According to DFT-PBEsol, the (110) surface of BaCa [Pm-3m] (19.6 Å film) has a work function of 2.48 eV.

According to optB88-vdW, the (100) surface of MnP-type ZrTe [Pnma] (7.4 Å film) has a work function of 4.63 eV.

According to DFT (LDA), the (001) surface of rock-salt InN [Fm-3m] (7.1 Å film) has a work function of 4.69 eV.

At the DFT-r2SCAN level, CsCl-type YCu(110) (7.3 Å thick) shows a work function of 3.21 eV.

According to DFT-r2SCAN, fcc Pd(111) (9.0 Å thick) has a work function of 5.26 eV. In experiments on it, the work function is 5.67 eV ((111) face, from a review of measurements).

At the DFT-PBEsol level, RuNiGe2(010) [Pmn21] (17.0 Å thick) shows a work function of 4.45 eV.

At the DFT-r2SCAN level, the (110) surface of Ni2CuAl [Pmm2] (4.2 Å film) shows a work function of 4.85 eV.

According to DFT-PBE, TiTaSi2(100) [Immm] (5.4 Å thick) has a work function of 4.15 eV.

According to DFT-PBE, the (110) surface of HfTiSi4 [F222] (8.5 Å film) has a work function of 4.09 eV.

According to DFT-PBEsol, the (100) surface of PdNiGe2 [Pmn21] (7.0 Å film) has a work function of 4.61 eV.

At the SCAN level, a two-dimensional (2D) nanosheet of graphite (C) [P63/mmc] (N = 4 layers) shows a work function of 4.33 eV. Measurements on C (graphene, P63/mmc) find a work function of 4.5 eV (monolayer, UPS).

According to r2SCAN+D3(BJ)-ATM+SOC, body-centered cubic Mo(110) (8.9 Å thick) has a work function of 4.67 eV. As measured, it has a work function of 4.95 eV ((110) face).

According to rev-vdW-DF2, W2MoGe2Si4(100) [Fmm2] (9.2 Å thick) has a work function of 4.63 eV.

According to RPBE+D3, the (100) surface of CaBe2Ge2 [P4/nmm] (7.9 Å film) has a work function of 3.79 eV.

At the DFT-PBE level, bcc Nb(110) (9.4 Å thick) shows a work function of 4.51 eV. In experiments on the (110) surface of Nb (Im-3m), the work function is 4.63 eV ((110) face).

According to DFT-PBEsol, L10 TiGa(110) (3.9 Å thick) has a work function of 4.08 eV.